Calculated properties

formula	symmetry	system	observed	functional	calculated lowest direct band-gap energy E_dir [eV]
Pb₂AlTaO₆	#123	-	-	WC	1.457
wurtzite AlSb	-	(0001)-plane biaxial strain: -1.5%	unstrained AlSb (F-43m): smallest direct gap 2.22 eV	GW (G0W0@LDA)	1.617
Ag₂TaNbO₆	#146	-	-	LDA (VWN)	2.081
Ge₂HfN₄	#160	-	-	HSE06	2.197
SiC	#194	under 2 GPa	SiC (3C, F-43m) at ambient pressure: smallest direct gap 6.0 eV (298 K)	HSE06	1.310
GeSi₅	#51	-	-	HSEsol	1.269
Na₂Si₂Se₅	#63	(100)-plane biaxial strain: -2.25%	-	PBE	2.379
alpha-HfNBr	-	under 6 GPa	-	PBE0@PBE	3.952